When BaNiPdP₄ in I4̄m2, No. 119 is calculated with HISS+SOC, the calculated bandgap is 0.00 eV.

We ran r2SCAN+rVV10 on the (100) face of LaNiSiN in P4/nmm, No. 129 (5.7 Å thick) and found that its calculated bandgap is 0.00 eV.

When the (001) face of K₂NbCl₂Br₄ in C2/m, No. 12 (5.9 Å thick) is calculated with PBEsol, the calculated bandgap is 0.00 eV.

We ran evGW0@r2SCAN on Sc4AlInN6 in Cmmm and found that its calculated bandgap is 1.40 eV.

We ran HSE06 on the (101̄0) face of Pd₃AgCu₂ in P3̄m1, No. 164 (9.4 Å thick) and found that its calculated bandgap is 0.00 eV.

When the (010) face of Hg₃STe₂ in Imm2, No. 44 (6.7 Å thick) is calculated with PBEsol, the calculated bandgap is 0.77 eV.

When Hg2CuTi-type Mn₂CoGa is calculated with HSE06, the calculated bandgap is 0.00 eV. Experiment gives Mn2CoGa (F-43m) a band gap of 0 eV (metallic, no gap).

We ran HSE06 on the (110) face of Zr₄WZn₃ in P4/mmm, No. 123 (4.7 Å thick) and found that its calculated bandgap is 0.00 eV.

When the (100) surface of Y4ZnGa3 in Imm2 (9.9 Å film) is calculated with r2SCAN, the calculated bandgap is 0.00 eV.

When Ga2PSb in C2/m is calculated with OFR2, the calculated bandgap is 0.00 eV.

When Mg₂Au in C2/m, No. 12 is calculated with MVS, the calculated bandgap is 0.00 eV.

When the (010) face of K₂PdF₃Br in Amm2, No. 38 (19.8 Å thick) is calculated with HISS+SOC, the calculated bandgap is 3.30 eV.

When the (100) face of CsTiSeS₂ in P1̄, No. 2 (10.8 Å thick) is calculated with PBEsol, the calculated bandgap is 0.97 eV.

We ran HSE06 on ordered Sn₀.₅Si₀.₃₇₅Ge₀.₁₂₅ in P3m1, No. 156 and found that its calculated bandgap is 0.67 eV.

We ran r2SCAN on the (100) face of SrCaMgAsSb in Cmc2₁, No. 36 (6.7 Å thick) and found that its calculated bandgap is 0.56 eV.

We ran HSE06 on the (010) face of V₉Ir in C2/m, No. 12 (6.3 Å thick) and found that its calculated bandgap is 0.00 eV.

When a (001) thin film of MgScPt (roughly 8 angstroms thick, using the ordered phase's crystallographic axes, outermost scandium atoms replaced by hafnium) is calculated with BLYP, the calculated bandgap is 0.00 eV.

We ran PBEsol+DMFT on Ti₂PdSi₂ in P4/mbm, No. 127 and found that its calculated bandgap is 0.00 eV.

We ran r2SCAN+rVV10 on ScNi2Al in Fm-3m and found that its calculated bandgap is 0.00 eV.

We ran HSE12s on the (110) face of YSc₂Ni₃ in P4/mmm, No. 123 (4.5 Å thick) and found that its calculated bandgap is 0.00 eV.

When LiAg3Cl4 in I-42m is calculated with GFN1-xTB (tight binding), the calculated bandgap is 3.04 eV.

When KNaO in Cmmm is calculated with evGW@r2SCAN, the calculated bandgap is 2.73 eV.

When a (110) film of ScRu2Bi (about 9 Å thick) is calculated with optPBE-vdW, the calculated bandgap is 0.00 eV.

We ran vdW-DF3-opt1 on Li₄Ag₃ in I4/mmm, No. 139 and found that its calculated bandgap is 0.00 eV.

When Au₃CuIn in P2₁/c, No. 14 is calculated with r2SCAN, the calculated bandgap is 0.00 eV.

When HfZrIr₂W₂ in Imm2, No. 44 is calculated with HSE12s, the calculated bandgap is 0.00 eV.

We ran PBEsol+U on the (110) face of calcium pyrovanadate (Ca₂V₂O₇) in C2/m, No. 12 (5.6 Å thick) and found that its calculated bandgap is 3.50 eV. Experimentally, bulk Ca2V2O7 (P-1) has a band gap of 2.67 eV (powder, UV-visible absorption edge).

We ran r2SCAN+rVV10+SOC on the (010) face of RbInP in C2/m, No. 12 (10.4 Å thick) and found that its calculated bandgap is 0.65 eV.

We ran r2SCAN+D4 on the (100) face of In₂GaTe₂Se in I4mm, No. 107 (6.3 Å thick) and found that its calculated bandgap is 0.00 eV.

When the (110) face of Y₂AuAg₃ in P4mm, No. 99 (10.4 Å thick) is calculated with HSE06, the calculated bandgap is 0.00 eV.

We ran HSE06 on Cs4ZnCd3As4 in I-42m and found that its calculated bandgap is 0.74 eV.

We ran HSE06 on Ga₈N₂AsP₃Sb₂ in C2, No. 5 and found that its calculated bandgap is 1.51 eV.